Calculated properties

When Hg₃MgO₄ (space group Pm) (pressure: 2 GPa) is calculated with MACE-MPA-0+D3(BJ) (machine-learned potential), the volume is 15.9 Å^3/atom.

When Heusler MnNi2Ge (space group Fm-3m) (-1.5% uniaxial strain along [001]) is calculated with GGA-PBEsol, the volume is 11.7 Å^3/atom.

We ran PET-MAD-S 1.6 (machine-learned potential) on L11 PtCu (space group R-3m) and found that its volume is 13.6 Å^3/atom.

When ZnSiO₃ ilmenite (uniaxial [1-100] strain of +1.5%) is calculated with rigid-ion Morse (force field), the volume is 9.1 Å^3/atom. Experiment gives unstrained ZnSiO3 (C2/c) a volume of 11.05 Å³/atom (diffraction).

We ran PET-OMat-S (machine-learned potential) on AlInPSb (space group Pmm2) and found that its volume is 22.4 Å^3/atom.

We ran r²SCAN on Cu₃VTi₂ (space group P3m1) (pressure: 2 GPa) and found that its volume is 13.4 Å^3/atom.

We ran PET-OMat-S (machine-learned potential) on niccolite (NiAs) (+1% isotropic strain within the (10-10) plane) and found that its volume is 14.5 Å^3/atom. As measured, unstrained NiAs (P63/mmc) has a volume of 14.07 Å³/atom (diffraction).

We ran GGA-PBEsol on MAX-phase Nb₂CGa and found that its volume is 14.2 Å^3/atom.